Y₃SiO (Pnma) by DFT (r2SCAN) (remark: the magnetic order is undecided) → maximum atomic magnetic moment μ_max 0.13 Bohr magnetons, magnetization 0.11 T, abs(P(EF)) 24 %
Y2MoO6 (P2/c), temperature: 300 by DFT (r2SCAN) → lattice thermal conductivity κL in the c direction at 300 K from the phonon BTE with the r2SCAN functional 3.64 W m-1 K-1
CoCu₂SiO₅ (C2/m) by hybrid DFT (HSE06) (remark: without scattering by spins) → lattice contribution to the a-axis thermal conductivity at 300 K (HSE06 + BTE) 3.07 W m-1 K-1, κL along b at 300 K (BTE, HSE06) 2.84 W m-1 K-1, component of the lattice thermal conductivity tensor along c at 300 K (DFT-HSE06, BTE) 4.27 W m-1 K-1, isotopically pure mean κL at 300 K (HSE06, BTE) 3.03 W m-1 K-1, lattice thermal conductivity along the most conductive direction at 300 K from the Boltzmann transport equation with HSE06 4.47 W m-1 K-1
spiroffite-type Co₂Te₃O₈ by a learned potential, harmonic, on a structure that the potential relaxed and DFT didn't → frequency of the softest zone-centre optic mode with a machine-learning interatomic potential (negative when imaginary) 59 cm^-1, MLIP highest zone-center phonon frequency without the non-analytical correction 771 cm^-1, MLIP-predicted frequency of the softest cell-doubling mode (negative for an unstable mode) 30 cm^-1, imaginary soft-mode frequency from an ML potential (most negative value, 0 if none) 0 cm^-1, maximum phonon frequency (machine-learning potential) 777 cm^-1, average vibrational frequency calculated with a machine-learned force field 346 cm^-1 [expt.: highest zone-centre phonon 756 cm⁻¹ (powder, Raman in a diamond anvil cell)]
tetragonal spinel TiMn₂O₄, temperature: 300, mass of: Ti, mass: 200.0 by Boltzmann equation in r2SCAN+U, with Ti's mass set to 200 (remark: without scattering by spins) → κl,avg (300 K, BTE, r2SCAN+U, mass of one element modified) 5.63 W m-1 K-1, lattice thermal conductivity along the most conductive direction at 300 K from the Boltzmann transport equation (r2SCAN+U, atomic mass of one element changed) 5.98 W m-1 K-1, minimum over directions of the lattice thermal conductivity κl at 300 K from r2SCAN+U Boltzmann transport with mass substitution on one element 5.46 W m-1 K-1, ratio of highest to lowest directional lattice thermal conductivity at 300 K from the Boltzmann transport equation with r2SCAN+U and a modified atomic mass for one element 1.10, average κL without isotope scattering at 300 K (r2SCAN+U BTE, one element's mass changed) 5.68 W m-1 K-1, κ_lat(300 K) along the a axis from the BTE with r2SCAN+U force constants and mass substitution on one element 5.46 W m-1 K-1
ZnHPO₄·H₂O (P1) by r2SCAN+rVV10 → shear modulus 25 GPa, Young's modulus (Y) 64 GPa
Au₃Pd (I4/mmm) by r2SCAN+rVV10 → D_calc 17.51 g/cm³, E_hull (compound itself excluded from the hull) -2 meV/atom, cohesive energy of the solid 4.06 eV per atom, density of states at the Fermi energy 0.30 per eV per atom
VMnO₄ (Cmcm) by r2SCAN+U+rVV10 → maximum atomic magnetic moment μ_max 3.35 Bohr magnetons, magnetization 0.00 T, energetic preference for ferromagnetism over the lowest-lying alternative ordering -42 meV per magnetic atom
CdLi₂GeS₄ (Pmn2₁) by DFT (r2SCAN) → D_calc 3.18 g/cm³, E_hull (compound itself excluded from the hull) -10 meV/atom, cohesive energy of the solid 3.49 eV per atom
Li5Fe3Sb2O10 (P1) by r2SCAN+U (remark: the magnetic order is undecided) → magnetic moment per atom 0.20 μB/atom
DyAl2Ge2 (P-3m1), (10-13) surface by DFT (r2SCAN) → surface formation energy 0.77 J/m2
CdMoN2 (P63/mmc) by DFT (r2SCAN) (remark: without scattering by electrons; metallic, and in good metals electrons carry most of the heat; the lattice part leaves out scattering by electrons, so may be too high) → κph,a (300 K, r2SCAN BTE) 19.86 W m-1 K-1, κL along b at 300 K (r2SCAN, phonon BTE) 19.86 W m-1 K-1, lattice thermal conductivity κL in the c direction at 300 K from the phonon BTE with the r2SCAN functional 4.61 W m-1 K-1, average LTC at 300 K excluding isotope scattering, from r2SCAN Boltzmann transport calculations 16.34 W m-1 K-1, lattice thermal conductivity along the most conductive direction at 300 K (BTE, r2SCAN) 19.86 W m-1 K-1